[DFT (PBE)] ordered Ge0.2Si0.8C (R3m): unit cell dimension a = 3.126 Å, c = 38.37 Å, ρ_calc = 3.758 g/cm³, ⟨dNN⟩ = 1.902 Å
[DFT (PBE)] MgAl2O4 spinel (Fd-3m): formation energy from the elements = -2.98 eV per atom; vs experimental value: formation enthalpy -3.4208 eV/atom (298 K)
[vdW-DF-cx] Ca2Sn2Se3Te3 (Cm): density of states N(E) averaged over approximately EF ± 0.2 eV = 0.195 states/eV per atom
[r2SCAN0] HfSi2N4 (I-42d), on the lattice of GeSi2N4: theoretical VBM–CBM gap = 5.09 eV
[PET-OMat-S (machine-learned potential)] ErMg2 (P6_3/mmc): volume = 25.4 A^3/atom; vs experimental value: volume 25.20 Å³/atom (diffraction)
[HSE06@PBE] Y2O2Te (I4/mmm), +2% biaxial strain in (001), no Poisson relaxation: theoretical VBM–CBM gap = 1.71 eV
[r2SCAN meta-GGA] BaGa5 (P6/mmm): volume = 22.5 A^3/atom
[DFT (PBEsol)] Nb2CN (P-3m1), +2% biaxial strain in (0001), no Poisson relaxation (remark: without LO-TO splitting): ω_max(Γ) = 696 1/cm
[DFT (PBEsol)] ordered GaTe0.5Se0.5, free-standing 2D crystal: mean 2D Young's modulus = 64.58 N/m
[r2SCAN meta-GGA] V2GeO4F2 (Pnma), -2% biaxial strain in the (100) plane: volume = 11.1 A^3/atom; vs experimental value: unstrained V2GeO4F2 (Pnma): volume 11.33 Å³/atom (diffraction)
[DFT (PBEsol)] ordered CrSe0.5Te0.5 (Amm2), biaxial ε∥ = -0.75%, (100) plane: unit cell dimension a = 6.095 Å, unit-cell edge length b = 3.852 Å, c = 6.529 Å, ρ_calc = 6.728 g/cm³, ⟨dNN⟩ = 2.624 Å, smallest first-neighbour distance of chromium = 2.583 Å
[DFT (PBE)] VS2 (Pa-3): net magnetic moment μ = 0.48 Bohr magnetons per atom
[PW91] MoZrSe4, free-standing 2D crystal: vacuum work function = 5.68 eV
[rev-vdW-DF2] In2AlPAs2 (Imm2), [010]–[001] shear strain: +4.5%: theoretical direct band gap = 0.249 eV
[PBE+U] Co2Cr2Nb2O9 (Cc): net magnetic moment μ = 0.93 Bohr magnetons per atom
[DFT (PBE)] RuAu4 (R-3m): volume = 17.1 A^3/atom
[HSEsol] Bi2Se3 (Pnma), -1.5% biaxial strain in the (010) plane: theoretical VBM–CBM gap = 1.25 eV; vs experimental value: unstrained Bi2Se3 (phase not stated): band gap 0.3 eV (approximate value)
[WC] GeBi2Te4, sheet (remark: without LO-TO splitting): ω_max(Γ) = 159 1/cm
[r2SCAN meta-GGA] L12 Pt3In (Pm-3m), biaxial ε∥ = -0.8%, (111) plane: density of states at the Fermi level = 0.742 states/eV per atom, Fermi velocity averaged over the Fermi surface = 4.143 10⁵ m/s
[PET-OMat-S+D3(BJ) (machine-learned potential)] Y2InN3 (Immm): bulk elastic modulus = 160 GPa
[DFT (PBE)] LiPtGa2 (Fm-3m): volume = 14.8 A^3/atom; vs experimental value: volume 13.87 Å³/atom (diffraction)
[rVV10] α-MoO3 (Pnma): volume = 12.9 A^3/atom; vs experimental value: volume 12.69 Å³/atom (diffraction)
[SevenNet-l3i5 (machine-learned potential)] NbSF2 (P4/mmm) (remark: without LO-TO splitting): ω_max(Γ) = 466 1/cm
[PET-OMat-S (machine-learned potential)] W5MoN6 (P-6m2): isotropic shear modulus μ (Hill approximation) = 134.4 GPa, aggregate Young's modulus Y (VRH) = 358.9 GPa, elastic tensor component C11 = 609.3 GPa, elastic tensor component C12 = 220.3 GPa, elastic tensor component C13 = 258.7 GPa, elastic tensor component C33 = 563.6 GPa